NbV (Pm$\bar{3}$m, cubic) | GGA-PBEsol | bulk modulus 187 GPa [measured: NbV (alloy, Im-3m): bulk modulus = 153.8 GPa (from elastic constants measured by in-situ neutron diffraction)]